{"compound": "MgHg3S2Te2", "space_group": "R3m", "system": "+2% biaxial strain in the (0001) plane", "method": "MACE-MPA-0 (machine-learned potential)", "mean atomic volume [Å3/atom]": 32.4}
{"compound": "Cu2YGaS4", "space_group": "I-4, No. 82", "method": "MACE-MPA-0 (machine-learned potential)", "mean atomic volume [Å3/atom]": 21.3}
{"compound": "hcp vanadium", "method": "MEAM (force field)", "remark": "doubtful: it relaxed to a cell whose proportions differ from the given one's by over 8%", "mean atomic volume [Å3/atom]": 14.0, "measured": "V (Im-3m): volume = 13.86 Å³/atom (diffraction)"}
{"compound": "SrGaN", "space_group": "P4/nmm, No. 129", "method": "HSE06", "mean atomic volume [Å3/atom]": 18.7}
{"compound": "L12 PdAu3", "space_group": "Pm-3m", "method": "EAM (force field)", "mean atomic volume [Å3/atom]": 16.4}
{"compound": "ordered Sn0.5Ge0.5Se0.5Te0.5", "space_group": "R3m, No. 160", "system": "+1.5% equibiaxial strain in (0001)", "method": "r²SCAN", "mean atomic volume [Å3/atom]": 28.5}
{"compound": "Ba2LaRuO6", "space_group": "R-3", "method": "r²SCAN", "remark": "not the ground state", "mean atomic volume [Å3/atom]": 15.7, "measured": "Ba2LaRuO6 (P-1): volume = 15.59 Å³/atom (diffraction)"}
{"compound": "Ta2Nb3Ge", "space_group": "R-3m", "method": "r2SCAN+SOC", "mean atomic volume [Å3/atom]": 17.8}
{"compound": "CsCl-type RhMg", "space_group": "Pm-3m", "method": "LDA", "mean atomic volume [Å3/atom]": 14.1, "measured": "volume = 14.88 Å³/atom (diffraction)"}
{"compound": "In2Mg", "space_group": "I4/mcm, No. 140", "method": "HSEsol", "mean atomic volume [Å3/atom]": 24.3}
{"compound": "ScZrP2", "space_group": "R-3m, No. 166", "method": "HSE06", "mean atomic volume [Å3/atom]": 18.3}
{"compound": "Ba2Cu3AgO4", "space_group": "C2/m, No. 12", "method": "PET-OMAD-S (machine-learned potential)", "mean atomic volume [Å3/atom]": 16.7}
{"compound": "InGaZnO4", "space_group": "R3m", "system": "-2% biaxial strain in the (0001) plane", "method": "optPBE-vdW", "mean atomic volume [Å3/atom]": 12.0}
{"compound": "ordered CaCd0.5Zn1.5Te3", "space_group": "P3m1, No. 156", "method": "PET-OMat-S (machine-learned potential)", "mean atomic volume [Å3/atom]": 35.1}
{"compound": "ScAuZnIn", "space_group": "F-43m, No. 216", "method": "r²SCAN", "mean atomic volume [Å3/atom]": 18.5}
{"compound": "InGaBSb3", "space_group": "Cm, No. 8", "method": "PET-MAD-S 1.6 (machine-learned potential)", "mean atomic volume [Å3/atom]": 26.4}
{"compound": "Sr6SSe3Te2", "space_group": "C2/m, No. 12", "method": "PBEsol", "mean atomic volume [Å3/atom]": 31.3}
{"compound": "ScV3N4", "space_group": "Cmmm, No. 65", "method": "PBEsol", "mean atomic volume [Å3/atom]": 9.0}
{"compound": "Sc2MgSi2", "space_group": "P4/mbm, No. 127", "method": "r²SCAN", "mean atomic volume [Å3/atom]": 18.6}
{"compound": "In2S3 (indium sulfide)", "space_group": "I4_1md, No. 109", "method": "PET-OMat-S (machine-learned potential)", "mean atomic volume [Å3/atom]": 31.8, "measured": "In2S3 (R-3c): volume = 21.83 Å³/atom (diffraction)"}
{"compound": "stannite copper cadmium tin sulfide", "space_group": "I-42m, No. 121", "system": "+1.2% uniaxial deformation along [001]", "method": "PET-OMAD-S (machine-learned potential)", "mean atomic volume [Å3/atom]": 20.7}
{"compound": "Na3InP2O8", "space_group": "C2/m, No. 12", "method": "SevenNet-0+D3(BJ) (machine-learned potential)", "mean atomic volume [Å3/atom]": 11.9, "measured": "Na3InP2O8 (P21/m): volume = 11.85 Å³/atom (diffraction)"}
{"compound": "MgVGe", "space_group": "P4/nmm", "system": "at 6 GPa", "method": "vdW-DF3-opt1", "mean atomic volume [Å3/atom]": 15.4}
{"compound": "La2InSbTe6", "space_group": "Cm, No. 8", "method": "vdW-DF3-opt2", "mean atomic volume [Å3/atom]": 36.3}
{"compound": "HfNb2N", "space_group": "P4/nmm", "system": "+3% biaxial strain in the (001) plane", "method": "PBEsol", "mean atomic volume [Å3/atom]": 15.2}
{"compound": "TaNbMoP3", "space_group": "R3", "method": "PBEsol", "mean atomic volume [Å3/atom]": 15.0}
{"compound": "ordered Sn0.4Ge0.6Se0.4Te0.6", "space_group": "Cm, No. 8", "method": "PBEsol", "mean atomic volume [Å3/atom]": 26.6}
{"compound": "InGa3NAs3", "space_group": "Amm2", "method": "PBEsol", "mean atomic volume [Å3/atom]": 20.8}
{"compound": "Ba2CrTaO6", "space_group": "Fm-3m, No. 225", "method": "PBEsol", "remark": "not the ground state", "mean atomic volume [Å3/atom]": 12.8}
{"compound": "ordered Sc0.4In0.4Al0.2N", "space_group": "R3m, No. 160", "system": "pressurized to 4 GPa", "method": "vdW-DF", "mean atomic volume [Å3/atom]": 11.7}
{"compound": "W2MoSi2C5", "space_group": "P3m1, No. 156", "method": "HSE12", "mean atomic volume [Å3/atom]": 11.6}
{"compound": "MgV2Br6", "space_group": "C2/m, No. 12", "method": "rVV10", "remark": "not the ground state", "mean atomic volume [Å3/atom]": 26.1}